DFT results

Pb2InTaO6 (space group P4/mmm)
functional: GGA-PBE
remark: without LO-TO splitting
highest zone-center phonon: 733 cm-1

Li2CuBi (space group Fm-3m)
functional: PET-OMat-S (machine-learned potential)
remark: without LO-TO splitting
highest zone-center phonon: 313 cm-1

hcp aluminum, (0001) plane strained biaxially by +1%
functional: r²SCAN
remark: without LO-TO splitting
highest zone-center phonon: 336 cm-1

MnCo (space group P-6m2), ε = +3% along [0001], all other strain components zero
functional: GGA-PBEsol
remark: without LO-TO splitting
highest zone-center phonon: 274 cm-1

KAgI2 (space group P-3m1)
functional: SCAN
remark: without LO-TO splitting
highest zone-center phonon: 134 cm-1

Cd2SeTe (space group P3m1), ε_biax = +3% in the (0001) plane, all other strains zero
functional: bond-order (force field)
remark: without LO-TO splitting
highest zone-center phonon: 200 cm-1

Ga7AlAs6Sb2 (space group Pm)
functional: MACE-MPA-0 (machine-learned potential)
remark: without LO-TO splitting
highest zone-center phonon: 331 cm-1

RbCuTe (space group P4/nmm), (001) plane strained biaxially by +1%
functional: GGA-PBEsol
remark: without LO-TO splitting
highest zone-center phonon: 126 cm-1

SiGe (space group Amm2), (100) plane strained biaxially by +2.4%
functional: r²SCAN
remark: without LO-TO splitting
highest zone-center phonon: 443 cm-1
measured: Si0.5Ge0.5 (diamond-type random alloy, Fd-3m): highest zone-centre phonon = 490 cm⁻¹ (film, 300 K, Raman scattering)

zinc-blende ZnSe (space group F-43m), +2% uniaxial strain along [111], other dimensions held
functional: GGA-PBEsol
remark: without LO-TO splitting
highest zone-center phonon: 204 cm-1
measured: unstrained ZnSe (zinc blende, F-43m): highest zone-centre phonon = 205 cm⁻¹ (powder, 300 K, Raman scattering)

ZnScAlO4 (space group Imma)
functional: MACE-MPA-0+D3(BJ) (machine-learned potential)
remark: without LO-TO splitting
highest zone-center phonon: 671 cm-1

Mg2CuCd (space group Fm-3m)
functional: LDA
remark: without LO-TO splitting
highest zone-center phonon: 249 cm-1

InSc3AlN5 (space group R3m)
functional: MACE-MPA-0 (machine-learned potential)
remark: without LO-TO splitting
highest zone-center phonon: 647 cm-1

hcp rhodium (space group P63/mmc)
functional: BLYP
remark: without LO-TO splitting
highest zone-center phonon: 210 cm-1

Rh3Si2 (space group P-3m1)
functional: GGA-PBEsol
remark: without LO-TO splitting
highest zone-center phonon: 370 cm-1

rock-salt silicon carbide (space group Fm-3m)
functional: GGA-PBEsol
remark: without LO-TO splitting
highest zone-center phonon: 444 cm-1
measured: SiC (3-layer polytype, F-43m): highest zone-centre phonon = 795 cm⁻¹ (Raman)

ZnNiSi2O6 (space group C2/c)
functional: PET-OMat-S (machine-learned potential)
remark: without LO-TO splitting
highest zone-center phonon: 1038 cm-1

BaBi2Pb (space group P4/mmm)
functional: BLYP
remark: without LO-TO splitting
highest zone-center phonon: 90 cm-1

rock-salt lithium chloride, (110) plane strained biaxially by -2%
functional: LDA
remark: without LO-TO splitting
highest zone-center phonon: 277 cm-1
measured: LiCl (Fm-3m): highest zone-centre phonon = 201 cm⁻¹ (film, far-infrared transmission)

Hf2SnSiO8 (space group I-4m2), ε_biax = +3% in the (001) plane, all other strains zero
functional: GGA-PBE
remark: without LO-TO splitting
highest zone-center phonon: 864 cm-1

hcp Fe (space group P63/mmc), -3% uniaxial strain along [11-20]
functional: EAM (force field)
remark: without LO-TO splitting
highest zone-center phonon: 205 cm-1

PbTiN2 (space group P-6m2)
functional: SevenNet-l3i5 (machine-learned potential)
remark: without LO-TO splitting
highest zone-center phonon: 429 cm-1

ThNi2 (space group Fd-3m)
functional: MACE-MPA-0 (machine-learned potential)
remark: without LO-TO splitting
highest zone-center phonon: 192 cm-1

In4P3As (space group P-4m2)
functional: GFN1-xTB (tight binding)
remark: without LO-TO splitting
highest zone-center phonon: 349 cm-1